Computed values

At the r2SCAN level, L12 HfPt3 shows a density of 19.71 g/cm³, a mean distance to the nearest neighbour of 2.833 Å, a lattice constant a of 4.007 Å and a mean distance from the Hf site to its 12 nearest neighbours of 2.833 Å.

At the rMS-RPBEl level, PtPb2 intermetallic in Fm-3m shows an energy of formation of -0.17 eV/atom.

Experimentally, unstrained BMg3N3 (P63/mmc) has a volume of 12.46 Å³/atom (diffraction). At the PET-OMat-S (machine-learned potential) level, BMg3N3 in P4/mmm (under uniaxial strain of -1.2% in the [001] direction) shows a volume of 10.8 Å³/atom.

According to r2SCAN, Al2As2InN in Imm2 ((100) in-plane biaxial strain of -0.75%) has a calculated smallest direct gap of 0.600 eV.

At the HISS+SOC level, CdCl6KSb in P312 ((0001) in-plane biaxial strain of -1%) shows a calculated smallest direct gap of 4.393 eV, an energy relative to the unstrained cell of 0.700 meV/atom and a mean in-plane stress, positive in tension of -0.354 GPa.

According to LDA, CN5Ta6 in P-31m has an energy of formation of -1.36 eV/atom.

At the HSE06 level, magnesium cadmium mercury telluride (MgCd2HgTe4) in P-42m shows an energy of formation of -0.63 eV/atom.

According to AM05, NaCu3O2 in P-3m1 has a calculated band gap of 1.01 eV.

At the LDA level, Cu2Se2SiTe2Zn in Fmm2 shows a calculated band gap of 0.00 eV.

According to PBEsol, ZrNb intermetallic in Pm-3m has a density of states within about 0.2 eV of the Fermi level of 1.879 states/eV per atom and a mean Fermi velocity of 4.273 10⁵ m/s.

At the HSE06 level, Na2Li2SnO4 in C2/m (+3% uniaxial strain along [100]) shows a calculated smallest direct gap of 3.777 eV.

At the EAM (force field) level, TaNi5 intermetallic in F-43m (under uniaxial strain of +1.2% in the [111] direction) (remark: without LO-TO splitting) shows a top optical phonon of 460 cm-1.